Calculated properties

* ThC, (001)-oriented slab, about 8 Å thick, with yttrium in place of the outermost thorium: v2-sregTM work function 2.6 eV
* Hf3Si2(101) [P4/mbm, #127], thickness t = 4.8 Å: rev-vdW-DF2 work function 4.0 eV
* Sc2BiO2(101) [I4/mmm, #139], thickness t = 3.5 Å: DFT-LDA work function 4.0 eV
* NbPt4Pd2 [C2/m], (100) surface, 8.7 Å film: HSE12 work function 4.9 eV
* Au4Cu4Sn(001) [I4/m, #87], thickness t = 4.3 Å: DFT (PBEsol) (remark: doubtful) work function 4.9 eV
* Ir5Pt(100) [Cmmm, #65], thickness t = 3.8 Å: HSEsol work function 6.0 eV
* PuSb2(110) [Cmce, #64], thickness t = 6.5 Å: PBEsol+SOC work function 3.9 eV
* FeCo3Ni3 [R3m], (11-20) surface, 6.1 Å film: optPBE-vdW work function 4.6 eV
* WMo3 [Fm-3m], (110) surface, 6.7 Å film: HSE06 hybrid DFT (remark: doubtful) work function 4.9 eV
* Zr2SSe3, P(Se) (site 3 of 3) in a sheet, 1 of 18 replaced: DFT (PBEsol) (remark: doubtful) work function 5.9 eV
* HfZr2TiS8, neutral Vac(S) (site 1 of 8) in a sheet, 36-site supercell: r2SCAN meta-GGA work function 5.2 eV
* Au2Ga5(001) [C2/c, #15], thickness t = 4.9 Å: r2SCAN meta-GGA work function 4.5 eV
* ZnAl(100) [P4/nmm, #129], thickness t = 4.2 Å: DFT (PBEsol) (remark: doubtful) work function 4.2 eV
* SrIrSi(001) [P213, #198], thickness t = 9.7 Å: HSEsol work function 2.2 eV
* Sn3CuO4 [Amm2], sheet, 2 layers: MS-PBEl (remark: doubtful) work function 4.5 eV
* MnCo2Al, (110) film, about 10 Å thick, with Zn for the outermost Al: r2SCAN meta-GGA (remark: doubtful) work function 4.8 eV
* Sr2PdZn [R3m], (11-20) surface, 6.6 Å film: DFT (PBEsol) work function 3.0 eV
* Y2AsSb, (11-20) film, about 8 Å thick (on the ordered crystal's own axes): DFT-LDA work function 4.0 eV
* 4Hb-TaS2, 2D sheet, number of layers: 2: HSE06+D3(BJ) (remark: doubtful) work function 6.2 eV; vs measured: TaS2 (P-3m1): work function = 5.2 eV
* Zr3NbBi(100) [C2/m, #12], thickness t = 10.9 Å: HSEsol work function 3.6 eV
* MgPt2Zn2Ga2(11-20) [R-3m, #166], thickness t = 10.8 Å: DFT (PBEsol) work function 4.6 eV
* TaMo [P4mm], (110) surface, 6.8 Å film: HSE06 hybrid DFT work function 4.7 eV
* TaIr2Ga, (100)-oriented slab, t_film ≈ 8 Å, surface ∥ parent {110}_tet, Si replacing the outermost Ga: DFT (PBEsol) work function 5.0 eV
* HfIn2(001) [I41/amd, #141], thickness t = 20.1 Å: r2SCAN meta-GGA work function 3.9 eV
* Y3FeAg, (010)-oriented slab, with a thickness of about 8 Å, orientation given in the ordered crystal's own axes: r2SCAN meta-GGA work function 2.9 eV
* SrCa2Al, (110)-oriented slab, slab thickness of about 8 Å, indexed in the ordered cell, Ca atoms nearest the surface replaced with Y: HSE06 hybrid DFT work function 3.2 eV
* Si2Te3, 2D sheet: r2SCAN meta-GGA (remark: doubtful) work function 4.8 eV
* Mg8Bi [I4/mmm], (100) surface, 9.7 Å film: r2SCAN meta-GGA work function 3.6 eV
* AgF2(101) [I4/mcm, #140], thickness t = 3.7 Å: r2SCAN+SOC work function 7.0 eV
* Zr2MoCu(110) [P4/mmm, #123], thickness t = 4.7 Å: DFT-LDA work function 3.7 eV
* Bi3AsTe3(010) [P21/m, #11], thickness t = 10.8 Å: DFT-LDA work function 4.8 eV
* Y2CuGa(110) [Fm-3m, #225], thickness t = 7.4 Å: DFT (PBEsol) work function 3.7 eV